DFT results

Measurements on CsTaCl6 (phase not stated) find a formation enthalpy of -1410 kJ/mol (single crystal, 298 K). With r2SCAN+rVV10, we obtain for rhombohedral CsTaCl₆ (R-3) a formation enthalpy of -1.9 eV/atom.
With DFT-PBEsol, we obtain for hexagonal SrHgSn (P6₃mc) a bulk resistivity at room temperature of 67 uOhm cm.
Experimentally, BaAg2GeSe4 (I222) has a band gap of 1.57 eV (298 K, diffuse reflectance). Calculations on BaAg2GeSe4 (I222) with DFT-HSE06 yield a computed energy band gap of 0.9 eV.
With r2SCAN, for one domain at 0 K, we obtain for LiNbO3-type LiTaO₃ a magnitude of the longitudinal piezoelectric coefficient d_33 along c of 7.0 pC/N.
With r2SCAN+rVV10, we obtain for monoclinic FeInSe₂ (C2/m) a V/N of 24 Å³ per atom.
With r2SCAN+rVV10, we obtain for rhombohedral Ga(NH₃)H₃ (R3m) an elastic shear modulus of 7 GPa and an E of 17 GPa.
With DFT-r2SCAN, we obtain for ScZr2In (P4/mmm) a max. atomic moment of 0.39 Bohr magnetons, a saturation magnetic polarisation J_s of 0.00 T, an absolute DOS spin polarization at E_F of 0.0 % and a lowest energy among non-FM spin configurations, referenced to FM of -9 meV per magnetic atom.
Calculations on triclinic Rb₂Li₂GeO₄ (P-1) with DFT-HSE06 (remark: without LO-TO splitting) yield a highest phonon wavenumber at q = 0 (without LO–TO splitting) of 775 1/cm.
With r2SCAN, from the optical spectrum, we obtain for hexagonal YIrP (P-6m2) a plasma frequency ω_p of the free electrons of 5.16 eV.
Calculations on trigonal LiMgGa (P3m1) with DFT-PBEsol yield a density of 3.22 g cm⁻³ and a DOS at the Fermi level of 0.26 per eV per atom.
Calculations on orthorhombic Na₂AgAlP₂ (Ibam) with vdW-DF3-opt2 yield a density of 3.46 g cm⁻³ and an energy relative to competing phases of -5 meV/atom.
Calculations on hexagonal LaCuCd (P-62m) with isotropic Eliashberg theory in r2SCAN yield a T_c (iso. Eliashberg, r2SCAN) of 2.8 K.